| compound | space group | system | theory | result | observed |
|---|---|---|---|---|---|
| InBNP | R3m, no. 160 | external pressure of 5 GPa | r2SCAN meta-GGA | theoretical Eg^dir 0.372 eV | - |
| hexagonal diamond elemental silicon | - | biaxially strained by +1.5% in the (0001) plane, cell otherwise fixed | TPSS | theoretical Eg^dir 1.011 eV | unstrained Si (Fd-3m): smallest direct gap = 3.4 eV (300 K) |
| KLiCu2Br4 | I222 | - | HSEsol | theoretical Eg^dir 4.391 eV | - |
| Ba2AuP | R-3m | - | r2SCAN meta-GGA | theoretical Eg^dir 0.866 eV | - |
| rutile hafnium dioxide | - | (001) plane strained biaxially by -2% | HSEsol | theoretical Eg^dir 5.617 eV | unstrained HfO2 (monoclinic, P21/c): smallest direct gap = 5.61 eV (powder, 300 K, diffuse reflectance) |
| YSeI | Pmmn, no. 59 | (001) plane strained biaxially by -1% | sX-LDA | theoretical Eg^dir 2.587 eV; energy difference ΔE with respect to the unstrained lattice 1.831 meV/atom; average in-plane normal stress (+ tensile, − compressive) -0.867 GPa | - |
| stannite Cu2HgSiTe4 | I-42m, no. 121 | - | HSE06 hybrid DFT | theoretical Eg^dir 0.840 eV | - |
| InAl3P3As | Pmm2, no. 25 | biaxially strained by +1.5% in the (001) plane, cell otherwise fixed | HSE06 hybrid DFT | theoretical Eg^dir 2.252 eV | - |